1T-TiTe2 (P-3m1), +3% shear strain between [1-100] and [0001] by r2SCAN+D3(BJ) => mean distance to the closest neighbouring atom 2.757 Å, minimum first-shell coordination distance d_min of Ti 2.757 Å, maximum first-shell bond length around titanium 2.765 Å
La₂PdZn (Amm2, #38) by rev-vdW-DF2 => computed band-gap energy 0.00 eV
La₂CaAl (P4mm, #99) by vdW-DF-C09 => atomic volume 31.0 Å³ per atom
strontium zincate (R-3m, #166) by r2SCAN+D4 => electron band mass 0.54 m0
Pb₄SnSe₅ (R-3m, #166) by GGA-PBEsol (remark: without LO-TO splitting) => top zone-centre optical mode 153 cm^-1 [experimental value: Pb0.8Sn0.2Se (alloy, Fm-3m): highest zone-centre phonon 49 cm⁻¹ (film, 300 K, infrared reflectance)]
MoCoSi (P-62m) by SCAN (remark: doubtful: it includes the strain energy of another functional's geometry) => formation enthalpy -0.37 eV per atom
Ba4La2AlInO2 (I4/mmm) by GGA-PBEsol (remark: without LO-TO splitting) => top zone-centre optical mode 307 cm^-1
SrInP (P3m1, #156) by WC => formation enthalpy -0.74 eV per atom
Ba₂AlGa₃O₈ (P1, #1) by HSE => formation enthalpy -2.53 eV per atom
YAl₂Ga₂N₅ (R3m, #160) by LDA => formation enthalpy -1.22 eV per atom
LaYGaGe (C2, #5) by HSEsol+SOC => atomic volume 24.7 Å³ per atom
LaScIr (P4/nmm, #129) by GGA-PBEsol => formation enthalpy -0.65 eV per atom
Mo₃S₂Se₂Te₂ (P3m1, #156) by vdW-DF-cx => average DOS within approximately ±0.2 eV of the Fermi level 0.389 states/eV per atom
chalcopyrite copper gallium ditelluride (I-42d, #122), under uniaxial strain of +2% in the [100] direction by HISS+SOC => computed band-gap energy 1.51 eV [experimental value: unstrained CuGaTe2 (I-42d): band gap 1.24 eV (at about 300 K)]
Cd₃Zn₂Se₂Te₃ (Imm2, #44), ε_biax = -2% in the (010) plane by HSE12+SOC => computed band-gap energy 1.51 eV
CuCNSe (P6₃mc, #186) by MACE-MPA-0 (machine-learned potential) => atomic volume 19.8 Å³ per atom